formula & symmetry & system & observed & functional & calculated band-gap energy [eV] \\
\hline
Bi$_{2}$OS$_{2}$ & #12 & - & Bi2OS2 (P4/nmm): optical gap = 0.99 eV (from a Tauc plot that assumes a direct transition, at an unstated temperature, by diffuse reflectance, on a powder) & HISS+SOC & 1.8 \\
Ag$_{2}$CuAl$_{2}$ & #166 & (10$\bar{1}$1) surface, t$_{film}$ = 9.9 Å & - & HISS & 0.0 \\
Sc$_{2}$PdGa$_{3}$ & #194 & (10$\bar{1}$0) surface, t$_{film}$ = 4.6 Å & - & HSE06 & 0.0 \\
MnS$_{2}$ & #166 & 2D sheet, 1-layer & bulk MnS2 (Pa-3): band gap = 2.0 eV (approximate value quoted from Zhou et al.) & PBEsol+DMFT & 0.0 \\
Hf$_{3}$Zr$_{2}$Ti$_{2}$N$_{7}$ & #12 & (001) surface, t$_{film}$ = 13.9 Å & - & rev-vdW-DF2 & 0.0 \\
NiPdSi$_{2}$ & #99 & - & - & PBEsol & 0.0 \\
MoVTe4 & Cm & sheet, 3 layers & - & LDA & 0.0 \\
SrSeO$_{3}$ & #11 & (100) surface, t$_{film}$ = 16.9 Å & - & HSE06 & 5.2 \\
HfAgZn & I4mm & (110) surface, 10.8 Å film & - & LDA (VWN) & 0.0 \\
LaCrS$_{3}$ & #62 & (001) surface, t$_{film}$ = 19.4 Å & - & r2SCAN & 0.5 \\
Ga$_{6}$Te$_{2}$Se$_{3}$S & #8 & 2D sheet, 1-layer & - & HSE06+D3(BJ) & 2.6 \\
Co$_{3}$IrAl$_{4}$ & #47 & - & - & PBEsol+SOC & 0.0 \\